Simulation summary

* As₂CaSr₂ [No. 36]: the RPA on formation and cohesion (on PBEsol's orbitals) RPA cohesive energy 3.28 eV/atom
* Eu₂Ir₂Si [No. 15]: DFT (r2SCAN) mass per unit volume 11.29 g/cm3, energy above the lowest-energy combination of other phases -15 meV/atom, cohesive energy per atom 5.44 eV/atom, density of states at the Fermi level 0.98 per eV per atom
* As₄Fe₂Na₄Os [No. 121]: r²SCAN+rVV10 formation energy per atom -0.32 eV/atom
* CsFeTe2 [I-4m2]: DFT (r2SCAN) calculated band gap 0.37 eV
* Cs₂F₆NaTm [No. 225]: DFT-PBE (remark: 4f levels left out) calculated lowest direct bandgap 6.88 eV
* Janus PtSSe: vdW-DF3-opt2 mass per unit volume 8.90 g/cm3, energy above the lowest-energy combination of other phases 11 meV/atom, density of states at the Fermi level 0.15 per eV per atom
* BeB2O4 [R-3]: DFT (r2SCAN) formation energy per atom -2.71 eV/atom
* Au₂BaS₄Sn [No. 23]: HSEsol formation energy per atom -0.84 eV/atom
* MgO₃Pb [No. 161]: DFT (r2SCAN) calculated band gap 1.34 eV
* Ba₂BiCoO₆ [No. 139]: PBE+U mass per unit volume 7.23 g/cm3
* ordered K₀.₅Na₀.₅CuO₂ [No. 10]: r²SCAN+rVV10 shear modulus 21 GPa, elastic modulus (E) 58 GPa
* GdCr3Si2 [P6/mmm]: DFT (r2SCAN) formation energy per atom -0.28 eV/atom
* Mn4Al5Cr3O16 [P2/m]: r²SCAN+U maximum atomic magnetic moment μ_max 4.02 Bohr magnetons, μ0M 0.00 T, energy of the lowest non-ferromagnetic order relative to the ferromagnetic state -28 meV per magnetic atom
* Au₃LiNa₄O₄ [No. 42]: DFT (r2SCAN) magnetic moment per atom 0.00 μ_B/atom
* Rb2NiPdF6 [I4/mmm]: r²SCAN+U energy above the lowest-energy combination of other phases 57 meV/atom
* BBa₂O₆Ta [No. 63]: DFT (r2SCAN) V/N 15.4 Å³/atom
* Ba₃F₅MnSb [No. 129]: DFT-PBEsol formation energy per atom -3.02 eV/atom
* AlCuMg₂Se₄ [No. 31]: r²SCAN+rVV10 mass per unit volume 3.99 g/cm3, energy above the lowest-energy combination of other phases 28 meV/atom, cohesive energy per atom 3.87 eV/atom
* Br₆In₂Th [No. 15]: r²SCAN+rVV10 magnetic moment per atom 0.00 μ_B/atom
* CTh₃ [No. 164]: DFT (r2SCAN) formation energy per atom -0.20 eV/atom
* F₆KNaSi [No. 129]: DFT (r2SCAN) calculated band gap 8.15 eV
* 3R-Fe₂Ga₂S₅: DFT (r2SCAN) calculated band gap 0.46 eV
* BrClEu₂F₂ [No. 51]: r²SCAN+U, with Eu²⁺ and U = 5 eV lowest-lying empty 4f level position calculated with r2SCAN + Hubbard U 12.8 eV, uppermost filled 4f level position calculated with r2SCAN + Hubbard U 2.1 eV
* LaAlSi [I-4m2]: DFT (r2SCAN) bulk modulus 81 GPa
* Cs3RbTe2 [Pmc21]: hybrid DFT (HSE06) calculated lowest direct bandgap 2.58 eV
* LaPd₃S₄ [No. 223]: DFT-PBE mass per unit volume 6.22 g/cm3, energy above the lowest-energy combination of other phases -49 meV/atom, cohesive energy per atom 4.43 eV/atom, density of states at the Fermi level 0.47 per eV per atom
* Ti2VH6 [I4/mmm]: DFT-PBE shear modulus 40 GPa, elastic modulus (E) 110 GPa
* H2Si2O3 [I213]: DFT-PBE V/N 22.9 Å³/atom; vs experimental value: H2Si2O3 (R-3): volume 12.79 Å³/atom (100 K, diffraction)
* Ag₂Ba₂BiSb [No. 187]: DFT-PBE V/N 33.2 Å³/atom
* Br₆FeZr [No. 15]: r²SCAN+U (remark: the magnetic order is undecided) maximum atomic magnetic moment μ_max 3.63 Bohr magnetons, μ0M 0.00 T, energy of the lowest non-ferromagnetic order relative to the ferromagnetic state 0.0 meV per magnetic atom
* Ir₂K₃O₉Y [No. 187]: DFT (r2SCAN) calculated lowest direct bandgap 0.91 eV
* PdZnZr₂ [No. 225]: DFT-PBE formation energy per atom -0.37 eV/atom